Calculated properties

compound; symmetry; case; method; remark; maximum zone-center phonon frequency (no LO-TO splitting) [1/cm]; measured
intermetallic LaAu2ZnAl; I-4m2, no. 119; -; PBEsol; without LO-TO splitting; 247; -
half-Heusler HfPtGe; F-43m, no. 216; -; PET-MAD-S 1.6 (machine-learned potential); without LO-TO splitting; 190; -
TaNiSi (tantalum nickel silicide); F-43m, no. 216; at 20 GPa; PBEsol; without LO-TO splitting; 360; -
YSc3O8 (yttrium scandium oxide); Cm, no. 8; under biaxial strain of -0.8% in the (010) plane; PBEsol; without LO-TO splitting; 934; -
Pb3SnSeTe3; P4/mmm, no. 123; under biaxial strain of +1% in the (001) plane; GFN1-xTB (tight binding); without LO-TO splitting; 177; -
RuAsSe; P21/c; -; PET-OMAD-S (machine-learned potential); without LO-TO splitting; 305; -
AlP (aluminum phosphide); P4_2/mnm, no. 136; under biaxial strain of -3% in the (100) plane; r²SCAN; without LO-TO splitting; 482; -
NaLaTi2O6 (sodium lanthanum titanium oxide); R3, no. 146; -; HSE06; without LO-TO splitting; 852; -
intermetallic ZrGaAl2; I4/mmm, no. 139; at 20 GPa; r²SCAN; without LO-TO splitting; 379; -
beta-Si3N4; P63/m; +1% uniaxial strain along [0001]; r²SCAN; without LO-TO splitting; 1060; unstrained Si3N4 (P63/m): highest zone-centre phonon 1047 cm⁻¹ (Raman)
GaNbF6 (gallium niobium fluoride); Fm-3m, no. 225; -; PET-MAD-S 1.6 (machine-learned potential); without LO-TO splitting; 654; -
BaO2 (barium oxide); Immm, no. 71; -; HSE06; without LO-TO splitting; 930; BaO2 (I4/mmm): highest zone-centre phonon 843 cm⁻¹ (powder, Raman)
Ta2Co3Al; Cmmm; -; PET-OMat-S (machine-learned potential); without LO-TO splitting; 381; -
intermetallic Y2ZnIn; Fm-3m, no. 225; under biaxial strain of +1.5% in the (110) plane; CHGNet 0.3.0 (machine-learned potential); without LO-TO splitting; 97; -
Hf2ZnN (hafnium zinc nitride); P6_3/mmc, no. 194; -; SOGGA; without LO-TO splitting; 572; -
Hf2WPd; P4/mmm; +3% uniaxial strain along [110]; r²SCAN; without LO-TO splitting; 168; -